DFT results

Neutral Ti on the La site (TiLa) in LaYTiO5 in P1, triclinic (32-atom cell) was studied in HSE06, where its mean radial displacement of the defect's first coordination shell (positive outward) equals -0.116 angstrom and its maximum displacement of a host atom from its unrelaxed position equals 0.823 angstrom.

Within LDA, neutral H in an interstitial position (H_i) in Ga6AlBAs8 in Pm, monoclinic (32-atom cell, from the pure elements) (remark: doubtful: it includes the strain energy of another functional's geometry) is found to have an E_f of 0.0 eV.

Within r²SCAN, Co2AlGe2 in C2/m, monoclinic is found to have a DOS within ~0.4 eV of E_F of 0.420 states/eV per atom.

A neutral Si vacancy defect (VSi) in CaYPd5Si2 in P4/mmm, tetragonal (36-atom cell) was studied in r²SCAN, where its DOS within ~0.4 eV of E_F equals 0.429 states/eV per atom.

PbSn4Se5 in C2/m, monoclinic was studied in HSE03, where its computed occupied-unoccupied gap equals 0.000 eV.

A neutral Al interstitial in BaPtAl6 in P4/mmm (32-atom cell) was studied in r²SCAN, where its maximum displacement of a host atom from its unrelaxed position equals 0.125 angstrom.

A W-for-Sc substitution (WSc) (10-fold site) in Sc3Pd2 in R-3, rhombohedral (1 in 18) was studied in HSE06, where its substitution energy equals 2.9 eV.

Within r2SCAN-L, the (100) surface plane of In4SbSe3 in I4/mmm, tetragonal (14.7 Å film) is found to have a DOS within ~0.2 eV of E_F of 0.369 states/eV per atom.

Within PBEsol, Au substituting for Cu (site 4 of 4) in Mo3Cu4Al4 in Cm (1 in 12) is found to have a substitution energy of 0.0 eV.

The (100) surface plane of Ca2Sc2Sb2P in I4/mmm, tetragonal (12.1 Å film) was studied in HSE06, where its electron work function equals 3.2 eV.

Within r²SCAN, the (100) surface plane of SnGeSi4 in I-4m2, tetragonal (6.0 Å film, hydrogen-capped) is found to have a conduction band minimum below the vacuum level of 3.4 eV.

SrLaAgSTe2 in Cmcm, orthorhombic was studied in HSE06, where its computed bandgap equals 1.6 eV.

In the lab, bulk ScPt (CsCl type, Pm-3m) shows a band gap of 0 eV (a metal, no gap). The (110) surface plane of CsCl-type ScPt (11.5 Å film) was studied in HSE06, where its computed bandgap equals 0.0 eV.

A neutral Pt vacancy defect (VPt) (next to 4 Ni and 8 Pt) in CrPt6Ni in P4/mmm, tetragonal (32-atom cell) was studied in MS-B86bl, where its DOS within ~0.4 eV of E_F equals 1.177 states/eV per atom, its spin polarization near E_F equals 5.00 %, its net magnetic moment of the simulation cell (spin only) equals 15.16 Bohr magnetons and its largest on-site spin moment equals 2.781 Bohr magnetons.

The (010) surface of MnAl2 in Fddd (5.9 Å film) was studied in HSE06, where its magnetization M equals 1.0 μB per atom.

Within r²SCAN, the (0001) surface plane of Ti4Co3 in P6_3/m, hexagonal (4.2 Å film) is found to have a DOS within ~0.2 eV of E_F of 0.984 states/eV per atom.

Within PBEsol, the (100) surface plane of Ba2Bi in I4/mmm, tetragonal (7.8 Å film) is found to have a specific surface energy of 0.5 J m⁻².

Within PBEsol, a C-for-O substitution (CO) in NaPt3O4 in Pm-3n, cubic (1 in 16) is found to have a DOS within ~0.4 eV of E_F of 0.245 states/eV per atom.

Within PBEsol, the (10-10) surface plane of CdZn2Se3 in P31m, trigonal (6.1 Å film) is found to have a conduction band minimum below the vacuum level of 3.8 eV.

A Sn-for-P substitution (SnP) (site 2 of 2) in In5P3As2 in C2/m, monoclinic (1 in 9) was studied in PBEsol, where its substitution energy equals 0.4 eV.

Within PET-MAD-S 1.6 (machine-learned potential), Ti5Zn2Al in I4/mmm, tetragonal is found to have a ΔH_f of -0.3 eV atom⁻¹.

Within GAM, the (0001) surface plane of Bi3Se3O in P6_3/m, hexagonal (6.0 Å film) (remark: doubtful: it includes the strain energy of another functional's geometry) is found to have a specific surface energy of 0.1 J m⁻².

The (10-10) surface of MgCd3Zn2S6 in P31m (17.9 Å film) was studied in EV93, where its ionization potential (IP) equals 5.8 eV.

The (100) surface plane of La3Pt3Ni in Imm2, orthorhombic (6.0 Å film) was studied in HSE06, where its DOS within ~0.2 eV of E_F equals 0.679 states/eV per atom.

Within r2SCAN+D3(BJ)-ATM, Ag2CdSnS2Se2 in Fmm2, orthorhombic is found to have a ΔH_f of -0.4 eV atom⁻¹.

V5Mn6Ge in Cmmm, orthorhombic was studied in r2SCAN+rVV10 (remark: doubtful), where its magnetization M equals 0.4 μB per atom.

BaFeP in P4/nmm, tetragonal was studied in HSE06 (remark: doubtful: it includes the strain energy of another functional's geometry), where its ΔH_f equals -0.3 eV atom⁻¹.

Within r²SCAN, Zr2TiN2 in C2/m, monoclinic is found to have a lattice parameter a of 10.16 angstrom, a cell length b of 4.682 angstrom, a c-axis length of 6.215 angstrom, a density of 6.358 g/cm^3, a nearest-neighbor distance averaged over all atoms of 2.117 angstrom and an angle β between the conventional lattice vectors a and c of 114.2 °.

Within SOGGA, a Se-for-Br substitution (SeBr) (site 2 of 5) in CsHf2Br9 in P2/c, monoclinic (1 in 36) (remark: doubtful: it includes the strain energy of another functional's geometry) is found to have a substitution energy of 2.6 eV.

Within r²SCAN, the (11-20) surface of SrZn2F6 in P-31m (8.0 Å film) is found to have a conduction band minimum below the vacuum level of 3.0 eV.

Within optB86b-vdW, a Bi-for-Si substitution (BiSi) in orthorhombic SiS2 (1 in 16) is found to have a net magnetic moment of the simulation cell (spin only) of 0.998 Bohr magnetons and a largest on-site spin moment of 0.232 Bohr magnetons.

Measurements on undoped SrTiO3 (perovskite, Pm-3m) find a band gap of 3.25 eV (ellipsometry). A H-for-O substitution (HO) in cubic SrTiO3 (1 in 24) was studied in SCAN+rVV10, where its computed widest band gap in the vicinity of the Fermi level equals 2.436 eV and its computed occupied-unoccupied gap equals 0.000 eV.